Computed values

formula & symmetry & functional & mean atomic volume [A^3/atom] & experiment \\
\hline
Ag1 Ga1 & Pm$\bar{3}$m, #221 & DFT (PBEsol) & 17 & volume = 15.94 Å³/atom (diffraction) \\